First-principles data

With PET-OMAD-S (machine-learned potential), we obtain for InGaN2 (I-42d, tetragonal) a single-crystal elastic constant C44 of 102.7 GPa, a polycrystalline Poisson's ratio ν (Hill average) of 0.296, an empirical-model Hv of 10.90 GPa, a longitudinal sound speed in the polycrystalline material of 6.124 km/s, a shear sound speed (polycrystalline) of 3.298 km/s and a θ_D from the mean sound velocity of 462.6 K.
With DFT (LDA), we obtain for Heusler MgNi2Sn a single-crystal elastic constant C44 of 93.73 GPa, a polycrystalline Poisson's ratio ν (Hill average) of 0.324, a longitudinal sound speed in the polycrystalline material of 5.248 km/s, a shear sound speed (polycrystalline) of 2.676 km/s and a θ_D from the mean sound velocity of 374.1 K.
With PET-OMat-S (machine-learned potential), we obtain for Hf2Li (I4/mmm, tetragonal) a single-crystal elastic constant C44 of 40.51 GPa, a polycrystalline Poisson's ratio ν (Hill average) of 0.222, a longitudinal sound speed in the polycrystalline material of 2.876 km/s, a shear sound speed (polycrystalline) of 1.718 km/s and a θ_D from the mean sound velocity of 206.2 K.
With PET-OMat-S (machine-learned potential), we obtain for LaScO3 (P-6m2) a single-crystal elastic constant C44 of 18.50 GPa, a polycrystalline Poisson's ratio ν (Hill average) of 0.357, a longitudinal sound speed in the polycrystalline material of 6.123 km/s, a shear sound speed (polycrystalline) of 2.886 km/s and a θ_D from the mean sound velocity of 363.3 K.
Calculations on MgZnSe2 (P3m1, trigonal) with PET-OMAD-S (machine-learned potential) yield a single-crystal elastic constant C44 of 14.32 GPa, a polycrystalline Poisson's ratio ν (Hill average) of 0.350, a longitudinal sound speed in the polycrystalline material of 4.256 km/s, a shear sound speed (polycrystalline) of 2.043 km/s and a θ_D from the mean sound velocity of 236.3 K.
When Al (Fm-3m) at ambient pressure is measured, the Poisson's ratio is 0.345 (isotropic) and the longitudinal speed of sound is 6.4 km/s (plate (bulk) velocity). When Al (fcc, Fm-3m) at ambient pressure is measured, the C44 is 28.2 GPa (298 K), the transverse speed of sound is 3100 m/s (293 K) and the Debye temperature is 428 K. With DFT (PBEsol), we obtain for Al (Fm-3m, cubic) (pressure: 12 GPa) a single-crystal elastic constant C44 of 67.04 GPa, a polycrystalline Poisson's ratio ν (Hill average) of 0.309, a longitudinal sound speed in the polycrystalline material of 8.246 km/s, a shear sound speed (polycrystalline) of 4.335 km/s and a θ_D from the mean sound velocity of 592.4 K.
Calculations on HfSiC2 (P-4m2, tetragonal) with DFT (PBEsol) yield a single-crystal elastic constant C44 of 18.54 GPa, a polycrystalline Poisson's ratio ν (Hill average) of 0.400, a longitudinal sound speed in the polycrystalline material of 5.534 km/s, a shear sound speed (polycrystalline) of 2.259 km/s and a θ_D from the mean sound velocity of 324.4 K.
Calculations on Li2MgTl (Fm-3m, cubic) with DFT (PBEsol) yield a single-crystal elastic constant C44 of 39.19 GPa and a polycrystalline Poisson's ratio ν (Hill average) of 0.232.
With PET-OMAD-S (machine-learned potential), we obtain for NaYS2 (R-3m) a single-crystal elastic constant C44 of 28.86 GPa, a polycrystalline Poisson's ratio ν (Hill average) of 0.224, a longitudinal sound speed in the polycrystalline material of 5.219 km/s, a shear sound speed (polycrystalline) of 3.114 km/s and a θ_D from the mean sound velocity of 365.7 K.
With PET-OMat-S (machine-learned potential), we obtain for TiMoGe (P3m1, trigonal) a single-crystal elastic constant C44 of 31.73 GPa, a polycrystalline Poisson's ratio ν (Hill average) of 0.394, a longitudinal sound speed in the polycrystalline material of 4.688 km/s, a shear sound speed (polycrystalline) of 1.960 km/s and a θ_D from the mean sound velocity of 257.9 K.
As measured, InN (P63mc) has a C44 of 55 GPa (film, grazing-incidence inelastic x-ray scattering). With DFT (PBEsol), we obtain for wurtzite InN ((0001) in-plane biaxial strain of +2.4%) a single-crystal elastic constant C44 of 52.28 GPa, a strain energy per atom of 12.75 meV/atom, a half-trace of the in-plane stress tensor (compression negative) of 5.582 GPa, a polycrystalline Poisson's ratio ν (Hill average) of 0.300, a longitudinal sound speed in the polycrystalline material of 5.303 km/s and a shear sound speed (polycrystalline) of 2.834 km/s.
Calculations on LiGa2 (Fm-3m, cubic) with DFT (PBEsol) yield a single-crystal elastic constant C44 of 10.06 GPa, a Drude ħω_p (rms average over x, y and z) of 9.363 eV, a ρ × λ (directional average) of 7.121 10⁻¹⁶ Ω m², a polycrystalline Poisson's ratio ν (Hill average) of 0.403, a longitudinal sound speed in the polycrystalline material of 3.307 km/s and a shear sound speed (polycrystalline) of 1.333 km/s.
As measured, LaSe (Fm-3m) has a Debye temperature of 231 K (calorimetric, low-temperature specific heat). Calculations on rock-salt LaSe (Fm-3m) with DFT (PBEsol) yield a single-crystal elastic constant C44 of 16.29 GPa, a polycrystalline Poisson's ratio ν (Hill average) of 0.307, a longitudinal sound speed in the polycrystalline material of 4.330 km/s, a shear sound speed (polycrystalline) of 2.286 km/s and a θ_D from the mean sound velocity of 252.8 K.
Calculations on rock-salt BaSe (Fm-3m) (at 1.5 GPa) with DFT (PBEsol) yield a single-crystal elastic constant C44 of 14.65 GPa, a polycrystalline Poisson's ratio ν (Hill average) of 0.282, a longitudinal sound speed in the polycrystalline material of 3.865 km/s, a shear sound speed (polycrystalline) of 2.131 km/s and a θ_D from the mean sound velocity of 218.4 K.
With EAM (force field), we obtain for W5Ti3 (R32, rhombohedral) a single-crystal elastic constant C44 of 105.2 GPa, a polycrystalline Poisson's ratio ν (Hill average) of 0.327, a longitudinal sound speed in the polycrystalline material of 4.863 km/s, a shear sound speed (polycrystalline) of 2.463 km/s and a θ_D from the mean sound velocity of 317.7 K.
With PET-OMAD-S (machine-learned potential), we obtain for HfZr2CN2 (P3m1, trigonal) a single-crystal elastic constant C44 of 176.3 GPa, a polycrystalline Poisson's ratio ν (Hill average) of 0.238, a longitudinal sound speed in the polycrystalline material of 6.811 km/s, a shear sound speed (polycrystalline) of 3.992 km/s and a θ_D from the mean sound velocity of 576.3 K.